{"formula": "anti-rutile dititanium nitride", "xc": "SG4", "volume [Å³ per atom]": 12.0, "measured": "volume = 12.37 Å³/atom (diffraction)"}
{"formula": "CoNi₅", "sg": "C2/m", "xc": "DFT (PBEsol)", "volume [Å³ per atom]": 10.4}
{"formula": "CdMg7O8", "sg": "P3m1", "xc": "r2SCAN meta-GGA", "volume [Å³ per atom]": 12.3}
{"formula": "BeCu2GeSe4", "sg": "I-4", "xc": "DFT (PBEsol)", "volume [Å³ per atom]": 19.9}